Simulation summary

| crystal | space group | system | theory | remark | result | experiment |
|---|---|---|---|---|---|---|
| cubic Na2LiRhH6 | Fm-3m | - | hybrid DFT (HSE06) | - | conduction-band effective mass 0.66 m_0 | - |
| BiNbO4 | C2/c | Mo substituting for Nb, 1 in 4 | r²SCAN+D3(BJ)-ATM | - | substitutional energy 3.13 eV | - |
| orthorhombic UNi2As2 | Cmme | Co-for-Ni substitution (Co_Ni) (5-fold site), substitution level 1/12 | DFT-PBEsol | - | DOS near EF (about ±0.4 eV) 1.494 states/eV per atom; spin polarization ratio near the Fermi energy 67.09 %; net μ_spin per cell 12.79 μ_B; highest spin magnetic moment among all atomic sites 2.000 μ_B | - |
| tetragonal PaP2 | P4/nmm | Sr-for-Pa substitution (Sr_Pa), substitution level 1/8 | DFT (r2SCAN) | doubtful | substitutional energy 1.08 eV | - |
| tetragonal PtCd4 | I4/m | - | WC | doubtful: it includes the strain energy of another functional's geometry | E_form -0.18 eV atom⁻¹ | - |
| rhombohedral MgFe6Ge4 | R-3m | - | DFT-PBEsol | - | lowest zone-center optical phonon frequency (negative if imaginary) 82.09 1/cm | - |
| Au2AgZn | - | (110) thin film, ~10 Å thick, outermost Ag replaced by In | DFT-PBEsol | - | work function φ 4.65 eV | - |
| trigonal Cs3Rb3Bi2 | P3m1 | - | DFT (r2SCAN) | - | theoretical bandgap 0.19 eV | - |
| hexagonal Mg5ZnGa2 | P63/mmc | In-for-Zn substitution (In_Zn), substitution level 1/6 | DFT (r2SCAN) | - | a 4.634 Å; length of lattice vector c 17.70 Å; average distance from the impurity site to the 5 nearest atoms 2.785 Å; per-atom volume change ΔV/V0 1.591 % | - |
| rhombohedral GeSi11 | R3 | As-for-Ge substitution (As_Ge), substitution level 1/4 | SCAN | doubtful: it includes the strain energy of another functional's geometry | substitutional energy 0.44 eV | - |
| triclinic Al3InSe10 | P1 | - | r²SCAN+D3(BJ) | - | hole effective mass (harmonic mean over directions) 1.309 m_0; mixing enthalpy with respect to Cc In2Se5 and Cc Al2Se5 8.713 meV atom⁻¹ | - |
| trigonal In2AlPSb2 | P3m1 | neutral Sb-site vacancy (V_Sb) (site 2 of 4), vs. pure elements, 48 atoms/cell | DFT-PBEsol | doubtful | defect formation enthalpy ΔHf 1.65 eV | - |
| cubic In7Al | Fm-3m | neutral In-site vacancy (V_In) (next to 12 In), periodic cell with 32 atoms | hybrid DFT (HSE06) | doubtful | DOS near EF (about ±0.4 eV) 0.504 states/eV per atom | - |
| NiCu | I41/amd | - | DFT-PBEsol | - | a 3.520 Å; length of lattice vector c 6.955 Å; calculated density 9.419 g/cm^3; mean nearest-neighbor separation 2.474 Å; minimum interatomic distance 2.474 Å | - |
| TiMo8 | I4/mmm | (100) surface, 9.4 Å film | HISS | - | work function φ 4.03 eV | - |
| tetragonal TiAg2Al9 | P4/mmm | neutral Al-site vacancy (V_Al) (site 2 of 4), periodic cell with 48 atoms | HISS | - | DOS near EF (about ±0.4 eV) 0.328 states/eV per atom | - |
| La2PtPd2 | Immm | (100) surface, 12.4 Å film | DFT (LDA) | - | work function φ 3.50 eV | - |
| rhombohedral CdHgZn3Te5 (11-20) | R3m | 4.4 Å slab | hybrid DFT (HSE06) | - | EA 3.09 eV | - |
| orthorhombic CoSi (100) | Pnma | 7.9 Å slab | DFT (r2SCAN) | - | DOS near EF (about ±0.2 eV) 0.481 states/eV per atom; spin polarization ratio near the Fermi energy -3.47 %; highest spin magnetic moment among all atomic sites 1.263 μ_B | - |
| trigonal Ra2SrPo3 | P-3m1 | - | HISS | - | conduction-band effective mass 0.35 m_0 | - |
| Y8AuGe5 | I-4 | neutral Y vacancy (next to 3 Ge), 28-atom cell, from the pure elements | BEEF-vdW | doubtful: it includes the strain energy of another functional's geometry | defect formation enthalpy ΔHf 2.60 eV | - |
| hexagonal W6CoNi3Al6 | P-6 | - | SevenNet-0 (machine-learned potential) | - | atomic volume 14.5 Å³/atom | - |
| orthorhombic SrSnS2 (110) | Pmn21 | 11.7 Å slab | optB86b-vdW | doubtful: it includes the strain energy of another functional's geometry | γ_surf 0.89 J/m2 | - |
| rhombohedral Ta2Co3Au2 (0001) | R-3m | 13.3 Å slab | DFT-PBEsol | - | work function φ 5.01 eV | - |
| orthorhombic BiInO3 | Pnma | - | hybrid DFT (HSE06) | - | atomic volume 13.7 Å³/atom | volume 13.99 Å³/atom (diffraction) |
| tetragonal Zr4FeGa | P4/mcc | - | DFT-PBEsol | - | lowest zone-center optical phonon frequency (negative if imaginary) 68.08 1/cm | - |
| orthorhombic V3Pt4Ni | Pmmm | neutral Pt-site vacancy (v_Pt) (next to 4 Pt and 8 V), periodic cell with 32 atoms | DFT (r2SCAN) | - | DOS near EF (about ±0.4 eV) 0.980 states/eV per atom | - |
| monoclinic SrZn2AlGe | C2 | - | DFT-PBEsol | - | theoretical bandgap 0.00 eV | - |
| monoclinic Ca4As2ClI | C2/m | - | hybrid DFT (HSE06) | - | atomic volume 29.1 Å³/atom | - |
| rhombohedral CoGaB2O6 | R-3 | Cd-for-Ga substitution (Cd_Ga), substitution level 1/4 | DFT-PBEsol | - | a 4.551 Å; length of lattice vector c 14.15 Å; average distance from the impurity site to the 6 nearest atoms 2.191 Å; per-atom volume change ΔV/V0 3.477 % | - |
| tetragonal Li3Hg2In3S8 | P-4 | - | vdW-DF2 | - | atomic volume 25.5 Å³/atom | - |
| orthorhombic P | Amm2 | substitutional Se (Se_P) (site 4 of 4), substitution level 1/24 | HSE06+D3(BJ) | - | theoretical largest energy gap near the Fermi level 0.314 eV; theoretical HOMO-LUMO gap 0.000 eV | undoped P (black phosphorus (orthorhombic), Cmce): band gap 0.33 eV (4.4 K, scanning tunneling spectroscopy) |